According to r2SCAN+SOC, TiNb₄ in R3̄m, rhombohedral has a theoretical electronic band gap of 0.0 eV. According to r2SCAN, In₂CuO₄ in P4/ncc, tetragonal (cell parameters taken from Bi₂CuO₄) (remark: without LO-TO splitting) has a maximum zone-center phonon frequency (no LO-TO splitting) of 543 cm^-1. According to PBEsol, SrCa₃Te₃S in Amm2, orthorhombic has a polycrystalline P-wave velocity of 4.282 km s⁻¹, a transverse elastic wave velocity in the polycrystal of 2.506 km s⁻¹ and a Debye temperature from elastic constants of 266.2 K. At the PBEsol level, La₂PtPd in Fm3̄m, cubic shows a B0 of 88 GPa. At the HSE06 level, Ba4SbTe2Cl in I4/mmm shows a theoretical minimum direct band gap of 1.235 eV and a direction-averaged hole mass mh (harmonic mean) of 0.401 mₑ. According to r2SCAN, MgScZr in I4mm has a lattice constant a of 3.263 Å, a lattice parameter c of 13.22 Å, a ρ_calc of 3.788 g/cm3 and an average nearest-neighbor distance of 3.148 Å. At the HSE12s level, MoRu₃Al₂ in P4/mmm, tetragonal (cell parameters taken from MoRu₃Si₂) shows a theoretical electronic band gap of 0.0 eV. According to optB86b-vdW, ThCr2Si2-type BaRu₂As₂ has a DOS near EF (about ±0.2 eV) of 0.363 states/eV per atom. According to r2SCAN+D3(BJ), O1-NiO₂ has a lowest optical phonon frequency at Γ (imaginary shown as negative) of 532.7 cm^-1. According to PET-MAD-S 1.6 (machine-learned potential), SrTiCl₆ in R3̄m, rhombohedral has a mean atomic volume of 34 Å3/atom. At the PBEsol+DMFT level, WHfNbO6 in P312 (on the lattice of WHfTiO6) shows a largest long-lived d-shell local moment in the paramagnetic state of 0.528 μB, a largest instantaneous d-shell magnetic moment of 1.591 μB and a quasiparticle mass enhancement factor m*/mb of 1.226. At the r2SCAN level, In₃Al₂PSb₄ in R3m, rhombohedral shows a lattice constant a of 4.436 Å, a lattice parameter c of 54.30 Å, a ρ_calc of 4.933 g/cm3 and an average nearest-neighbor distance of 2.645 Å. At the r2SCAN level, TaNb₂W₂V in Cmmm, orthorhombic shows a ρ_calc of 13.22 g/cm3, an average nearest-neighbor distance of 2.726 Å, a lattice constant a of 3.213 Å, a cell length b of 4.592 Å, a lattice parameter c of 13.37 Å and a ⟨d⟩ from the V site to its 8 NNs of 2.739 Å. According to PET-OMAD-S (machine-learned potential), MgAgIn in F-43m has a Hill-averaged shear modulus GH of 13.42 GPa, a polycrystalline Young's modulus (Hill) of 37.24 GPa, an elastic constant C11 of 70.73 GPa, an elastic constant C12 of 47.72 GPa, an elastic constant C44 of 14.86 GPa and a Hill-averaged Poisson ratio of 0.388. At the M08-HX level, NaAg₃ZrSe₄ in P4̄3m, cubic (+2% (111) biaxial strain, out-of-plane dimension fixed) shows a theoretical minimum direct band gap of 4.909 eV. At the r2SCAN level, Ca₃Mg₂Cu₂As₄ in P3̄m1, trigonal shows an average electron effective mass of 0.43 mₑ. According to PBEsol, BaGeF in R3̄m, rhombohedral has an elastic constant C33 of 91.13 GPa, an elastic constant C44 of 34.10 GPa, a Hill-averaged Poisson ratio of 0.270, a polycrystalline P-wave velocity of 4.123 km s⁻¹, a transverse elastic wave velocity in the polycrystal of 2.316 km s⁻¹ and a Debye temperature from elastic constants of 268.9 K. According to r2SCAN+rVV10, β-TiBr₃ (under 1 GPa) (remark: doubtful: the k-mesh, or the interpolation on it, may be too coarse) has a DOS near EF (about ±0.2 eV) of 0.745 states/eV per atom, an electron spin polarization in an energy window around EF of 58.00 % and a maximum atom-resolved spin moment of 0.135 μB. At the PBEsol level, Rb₄ZnP₂ in R3̄m, rhombohedral shows a B0 of 16 GPa. According to LDA (VWN), C54 TiGe₂ in Fddd, orthorhombic (+1% biaxial strain parallel to (001)) has a DOS near EF (about ±0.2 eV) of 0.373 states/eV per atom. At the MACE-MPA-0 (machine-learned potential) level, BaSrTa₄O₁₂ in P2/m, monoclinic shows a Hill-averaged shear modulus GH of 63.03 GPa, a polycrystalline Young's modulus (Hill) of 162.7 GPa, a largest normal-mode wavenumber at the simulation cell's Brillouin-zone center of 821.4 cm^-1, a Hill-averaged Poisson ratio of 0.290, a polycrystalline P-wave velocity of 5.330 km s⁻¹ and a transverse elastic wave velocity in the polycrystal of 2.897 km s⁻¹. According to r2SCAN+D3(BJ)-ATM, AuInSb2 in P4mm has a mean atomic volume of 24 Å3/atom. According to PBEsol, BaHgAsH in P4/nmm, tetragonal has a lattice constant a of 4.529 Å, a ρ_calc of 7.949 g/cm3, an average nearest-neighbor distance of 2.714 Å, a distance from hydrogen to the closest atom in its first coordination shell of 2.614 Å and a maximum distance from H to its first-shell neighbors of 2.614 Å. According to vdW-DF3-opt1, Ti₂Pt₂NiCuZn₂ in P4̄m2, tetragonal has a DOS near EF (about ±0.2 eV) of 0.750 states/eV per atom. According to HSE06, Cu3AuN in Pm-3m has a B0 of 156 GPa. According to PBEsol, AuSbSn in P4/nmm, tetragonal has a mean atomic volume of 24 Å3/atom. At the HISS level, Z-phase TaCrN in P4/nmm (+1% biaxial strain in the (100) plane, other dimensions held) shows a DOS near EF (about ±0.2 eV) of 0.269 states/eV per atom, a strain-induced change in total energy of 5.277 meV per atom and a mean biaxial stress (tension positive) of 7.606 GPa. At the PBEsol level, brownmillerite-type Sr₂In₂O₅ (-0.8% [100] uniaxial strain) shows a mean atomic volume of 15 Å3/atom. Experimentally, unstrained Sr2In2O5 (Ima2) has a volume of 15.46 Å³/atom (diffraction). At the r2SCAN level, Ca₄Au in Pm3̄m, cubic shows a ΔEf of -0.3 eV per atom. According to HSE06, YNi₄Ge in Cmmm, orthorhombic has a Debye temperature from elastic constants of 409.3 K. According to PBEsol, MgLaScCd in F4̄3m, cubic (+2% [100] uniaxial strain) has a mean atomic volume of 26 Å3/atom. According to PBEsol+D3(BJ), Cs2Li2MgZnS4 in C222 has a ΔEf of -1.5 eV per atom.